## Mn6GaSn (P-6m2, no. 187)
revPBE results
remark: doubtful: it includes the strain energy of another functional's geometry
formation energy per atom: 0.13 eV/atom

## M-YTaO4 (C2/c, no. 15)
r²SCAN results
remark: doubtful: it includes the strain energy of another functional's geometry
formation energy per atom: -3.59 eV/atom
measured: formation enthalpy -2067 kJ/mol (powder, 298 K, oxide melt solution calorimetry)

## Cd5ZnS5Se (P2, no. 3)
r²SCAN results
formation energy per atom: -0.81 eV/atom

## Hf2GeSiO8 (Pm)
GGA-PBEsol results
formation energy per atom: -2.86 eV/atom

## WTaSe3Te (P3m1, no. 156)
vdW-DF results
remark: doubtful: it includes the strain energy of another functional's geometry
formation energy per atom: -0.37 eV/atom

## Al6As5Sb (Cm)
PET-OMat-S (machine-learned potential) results
formation energy per atom: -0.41 eV/atom

## LuGa3O6 (Cm, no. 8)
GGA-PBE results
formation energy per atom: -2.24 eV/atom

## Pb2HfTiO6 (P4/mmm)
revPBE results
remark: doubtful: it includes the strain energy of another functional's geometry
formation energy per atom: -2.17 eV/atom